CoNa3O3 in P-1, #2 by DFT-PBE => crystal density 2.95 g/cm³, decomposition energy (negative if stable) 11 meV per atom, cohesive energy Ec 3.79 eV per atom
CaGa2NaSn2 in P63/mmc, #194 by DFT-r2SCAN => mean atomic volume 27 Å3/atom
CaN2Zn2 in P-3m1, #164 by DFT-HSE06 => calculated minimum direct energy gap 1.86 eV, crystal density 5.36 g/cm³, decomposition energy (negative if stable) -52 meV per atom [measured: band gap 1.92 eV (trigonal, isostructural to CaMg2N2, ceramic, 300 K, photoluminescence)]
CaIrLi in Pnma, #62 by DFT-r2SCAN => magnetic moment 0.0 μB/atom
Mn2V in I4/mmm, #139 by DFT-r2SCAN => magnetic moment 0.0 μB/atom
Lu3AgN in Pm-3m by DFT-r2SCAN => magnetic moment 0.2 μB/atom
BCd2Rh6 in Fm-3m, #225 by DFT-r2SCAN => crystal density 11.10 g/cm³, cohesive energy Ec 4.73 eV per atom, DOS at EF 0.76 per eV per atom
CuMnNiO4 in Imma, #74 by DFT-r2SCAN => magnetic moment 0.6 μB/atom